Computed values

Compound; Symmetry; experimental value; Functional; Result
Ge-fresnoite (Ba₂TiGe₂O₈); No. 100; -; r2SCAN meta-GGA; computed band gap 4.5 eV
Tl3AsS4; I-43m; Tl3AsS4 (Pnma): volume 27.39 Å³/atom (diffraction); DFT (PBE); volume 30 Å³/atom